cubic Li₃Bi (space group Fm3̄m, no. 225) by PET-OMat-S (machine-learned potential) -> lowest zone-centre optic mode frequency (negative when imaginary) 150.7 1/cm
CdHfAs2 (space group R3m), at 1 GPa by HSE06@PBE -> calculated E_g 1.22 eV
trigonal ordered Hg₀.₅Zn₀.₅S (space group P3m1, no. 156), at 3 gigapascals by DFT-PBE -> electron effective mass 0.07 m₀
CdPO3 (space group R3), +2.4% uniaxial strain along [0001] by PBE0@PBE -> calculated minimum direct band gap 3.277 eV
CsInO2 (space group P63/mmc), at 8 GPa by DFT-PBEsol -> ε(0) 11.1
rhombohedral Al₂Se₂Te (space group R3m, no. 160), constrained to the Ga₂Se₂Te lattice by PBE+D3(BJ) -> calculated E_g 0.00 eV
HfSn₃Se₆S₂, sheet, ε_biax = +1.5% in plane by optB86b-vdW -> ionization energy 6.32 eV
ZrSi5N8 (space group I-4) by RPBE (remark: doubtful: it includes the strain energy of another functional's geometry) -> ΔE_f -0.87 eV/atom
cubic Mo (space group Im3̄m, no. 229) by r2SCAN+rVV10 -> mean atomic volume 15.6 A^3/atom [experiment: volume 15.57 Å³/atom (diffraction)]
Ga3Al3AsP5 (space group P1), at 1 GPa by SevenNet-l3i5 (machine-learned potential) -> mean atomic volume 21.0 A^3/atom
monoclinic YNbO₄ (space group P2/c, no. 13) by MACE-MPA-0 (machine-learned potential) -> ΔE_f -3.27 eV/atom
orthorhombic Rb₂P₃ (space group Fmmm, no. 69), constrained to the Rb₂As₃ lattice by DFT-HSE06 -> calculated E_g 1.44 eV
CaF2-type PtAl₂ by EAM (force field) -> mean atomic volume 16.9 A^3/atom [experiment: volume 17.20 Å³/atom (diffraction)]
trigonal ordered ZnS₀.₅Te₀.₅ (space group P3m1, no. 156), -0.75% isotropic strain within the (112̄0) plane by DFT (LDA) -> lowest zone-centre optic mode frequency (negative when imaginary) 45.46 1/cm
monoclinic HfTaNbN₃ (space group Cm, no. 8), shear strain of +1.12% between the [001] and [010] directions by DFT-PBE -> average nearest-neighbor distance ⟨d_NN⟩ 2.203 angstrom, minimum first-shell distance around Hf 2.221 angstrom, d_max from Hf to its first coordination shell 2.267 angstrom
MgZnO2 (space group P3m1), +1.5% biaxial strain in the (0001) plane by DFT-PBE -> a-axis lattice constant 3.349 angstrom, unit cell dimension c 5.122 angstrom, density ρ 4.060 g/cm³, average nearest-neighbor distance ⟨d_NN⟩ 2.007 angstrom, minimum first-shell distance around Zn 2.016 angstrom, d_max from Zn to its first coordination shell 2.020 angstrom
InGa3Sb4 (space group Pm), -4.5% uniaxial strain along [001] by PET-MAD-S 1.6 (machine-learned potential) -> strain energy per atom 14.99 meV per atom, stress along the uniaxial loading direction (positive for tension) -3.419 GPa
monoclinic TaNbO₅ (space group Pm, no. 6), at 12 gigapascals by GW (G0W0@PBE) -> calculated minimum direct band gap 4.573 eV
tetragonal MgTb₂Mn₂ (space group P4/mbm, no. 127) by DFT-PBE -> ΔE_f 0.12 eV/atom
monoclinic Y₃In₄N₇ (space group C2/m, no. 12) by mBJ (remark: doubtful) -> m_h* (harmonic average over directions) 0.696 m₀
orthorhombic Au₄In₃Sn (space group Pmm2, no. 25), ε_[001] = -3.6%, uniaxial by PBE+D3 -> density of electronic states g(E) within roughly 0.2 eV on either side of the Fermi level 0.329 states/eV per atom
ordered InTe₀.₂₅S₀.₇₅, sheet, ε_biax = +1% in plane by MACE-MPA-0 (machine-learned potential) -> strain energy per atom 1.013 meV per atom, mean in-plane 2D stress (positive = tensile) 0.287 N/m
trigonal ordered Ga₀.₅Al₀.₅Bi (space group P3m1, no. 156) by HSE06+D3(BJ) -> calculated E_g 0.00 eV
alpha-AlPO₄ by DFT-PBE -> calculated E_g 5.92 eV [experiment: AlPO4 (phase not stated): optical gap 8.1 eV]
AlB2-type HoB₂ by WC (remark: doubtful) -> density of electronic states g(E) within roughly 0.2 eV on either side of the Fermi level 4.649 states/eV per atom, spin polarization around the Fermi energy -92.34 %
tetragonal BaSrHf₂O₆ (space group P4/mmm, no. 123) by HSE06@PBE -> calculated minimum direct band gap 5.714 eV
Ba2SrHf3O9 (space group Cmmm) by DFT-PBEsol -> density ρ 8.065 g/cm³, average nearest-neighbor distance ⟨d_NN⟩ 2.240 angstrom, a-axis lattice constant 5.873 angstrom, b 17.60 angstrom, unit cell dimension c 4.150 angstrom, average Hf-site bond length (6 nearest neighbors) 2.075 angstrom
hexagonal InTe (space group P6₃/mmc, no. 194), ε_[112̄0] = +1.5%, uniaxial by DFT (LDA) (remark: doubtful: the gap is so narrow that the bands may be crossed or inverted) -> calculated E_g 0.02 eV [experiment: InTe (P63/mmc): band gap 1.8 eV (film, 2 layers, scanning tunnelling spectroscopy)]
monoclinic Sc₂GaAlO₆ (space group Cm, no. 8), +3.6% isotropic strain within the (100) plane by DFT-PBEsol -> d_max from O to its first coordination shell 2.199 angstrom, perpendicular strain ε_⊥ along the (100) normal -3.092 %
trigonal CaMg₂PBi (space group P3m1, no. 156), +3.6% biaxial strain in (112̄0), no Poisson relaxation by PBE0@PBE -> calculated minimum direct band gap 1.485 eV
trigonal Ga₆N₃P₂As (space group P3m1, no. 156), -2.4% isotropic strain within the (0001) plane by revTPSS -> density of electronic states g(E) within roughly 0.4 eV on either side of the Fermi level 0.087 states/eV per atom
trigonal ordered Sn₀.₁₂₅Si₀.₃₇₅Ge₀.₅ (space group P3m1, no. 156) by DFT-PBEsol (remark: doubtful) -> density of electronic states g(E) within roughly 0.2 eV on either side of the Fermi level 0.044 states/eV per atom